First-principles data

[vdW-DF-cx] Ge3Ta5 (I4/mcm): V/N = 16 Å^3/atom
[revPBE+D3] rock-salt cesium fluoride (Fm-3m): cell parameter a = 6.153 Å; vs experimental value: a = 6.02 Å (293 K)
[r2SCAN0] SmScO3 (samarium scandate) (Pnma) (remark: of the electrons alone, at long wavelengths): n = 2.00, birefringence δ = 0.0487; vs experimental value: SmScO3 (Pnma): refractive index 2.07 (film, ellipsometry at 400 nm)
[PBEsol] Fe2LuO4 (R-3m): cell parameter a = 3.386 Å, length of lattice vector c = 24.870 Å; vs experimental value: a = 3.441, c = 25.239 Å (polycrystal, laboratory XRD)
[HSEsol] rock-salt strontia: computed band gap Eg = 4.7 eV; vs experimental value: band gap 5.8 eV
[revPBE] stannite-type CCoTS (remark: in its own antiferromagnetic order): magnetic moment = 0.0 μB per atom
[RPBE] YVO4 (yttrium orthovanadate) (I41/amd): highest Γ-point phonon frequency including LO-TO splitting = 908 1/cm
[r2SCAN+D4] orthorhombic iron diselenide: V/N = 16 Å^3/atom; vs experimental value: volume 16.48 Å³/atom (50 K, diffraction)
[r2SCAN+D4] PrPt (Pnma): V/N = 24 Å^3/atom
[LDA] kotoite-type nickel orthoborate: formation enthalpy = -1.6 eV/atom
[optB86b-vdW] NdIr2 (Fd-3m): cell parameter a = 7.643 Å; vs experimental value: a = 7.605 Å (diffraction)
[optB88-vdW] CsGdHgSe3 (Cmcm): V/N = 32 Å^3/atom; vs experimental value: volume 31.44 Å³/atom (153 K, diffraction)
[BEEF-vdW, with its ensemble's spread] C14 Laves phase NbFe2 (P63/mmc): formation enthalpy = -0.1 eV/atom; vs experimental value: formation enthalpy -40.8 kJ/mol (C14 Laves (MgZn2 type), drop solution calorimetry)
[LAK] LuPd3 (Pm-3m): formation enthalpy = -0.8 eV/atom
[r2SCAN+D4] rock-salt PbSe (Fm-3m): elastic constant C33 = 133 GPa, elastic constant C44 = 18.2 GPa, elastic constant C66 = 18.2 GPa; vs experimental value: C44 15.91 GPa (298 K)
[HSE06] InNaTe2 (I4/mcm): computed direct band gap = 1.59 eV
[r2SCAN] Ti4Ni2O (Fd-3m): formation enthalpy = -1.1 eV/atom
[r2SCAN] OsSb2 (Pnnm): formation enthalpy = -0.1 eV/atom; vs experimental value: formation enthalpy -22.2 kJ/mol (powder, high-temperature direct synthesis calorimetry)
[MS2] CoGa3 (P42/mnm): V/N = 15 Å^3/atom; vs experimental value: volume 15.33 Å³/atom (diffraction)
[HSE06] BiCsGeS4 (P21/c), structure from r2SCAN with the rVV10 vdW correction: computed band gap Eg = 2.6 eV; vs experimental value: BiCsGeS4 (monoclinic): band gap 2.28 eV
[PBEsol] diopside (calcium magnesium metasilicate) (C2/c): static k value = 9; vs experimental value: static permittivity 10 (diopside)
[r2SCAN, corrected for spin-orbit coupling] BaIrO3 (Pm-3m): formation enthalpy = -1.8 eV/atom
[QSGW] BaHgS2 (Pmc21), structure from r2SCAN with the rVV10 vdW correction: computed band gap Eg = 2.6 eV
[HSEsol] L12 FePt3 (Pm-3m): cell parameter a = 3.861 Å; vs experimental value: a = 3.858 Å (AuCu3 I type (L1_2))
[vdW-DF-cx] 1:2 ordered perovskite barium magnesium tantalate: cell parameter a = 5.764 Å, length of lattice vector c = 7.083 Å; vs experimental value: a = 5.774, c = 7.095 Å (hexagonal perovskite, ceramic, 298 K)
[r2SCAN0] α-chromium metal: computed direct band gap = 0.48 eV
[PET-MAD (a learned potential that was trained on r2SCAN), at its own relaxed structure and not DFT's] AlH3 (R-3c): V/N = 9 Å^3/atom; vs experimental value: AlH3 (Pnnm): volume 9.52 Å³/atom (293 K, diffraction)
[B3LYP] tephroite (manganese(II) orthosilicate): spin magnetic moment μS on the manganese atom = 4.25 μ_B; vs experimental value: ordered moment 5 μB (orthorhombic, for Mn, 4.2 K)
[r2SCAN+rVV10] spinel CdCr2Se4 (Fd-3m): formation enthalpy = -0.8 eV/atom
[HSEsol] LiSn2As2 (R-3m): formation enthalpy = -0.3 eV/atom
[r2SCAN+D4] jeppeite (K2Ti6O13) (C2/m): cell parameter a = 15.577 Å, lattice parameter b = 3.779 Å, length of lattice vector c = 9.122 Å, unit cell parameter beta = 99.75 °
[rev-vdW-DF2] NaO6ScSe2 (Pnma): cell parameter a = 12.700 Å, lattice parameter b = 5.536 Å, length of lattice vector c = 8.184 Å; vs experimental value: a = 12.807, b = 5.465, c = 8.141 Å (298 K, diffraction, on the paper's own axes)